Simulation summary

* face-centered cubic Al: PBE+D3(BJ) atomic volume 16 Å3/atom [experiment: volume 16.60 Å³/atom (diffraction)]
* GeIrRuSi (P4mm): SevenNet-0 (machine-learned potential) (remark: doubtful: it relaxed to a cell whose proportions differ from the given one's by over 8%) atomic volume 14 Å3/atom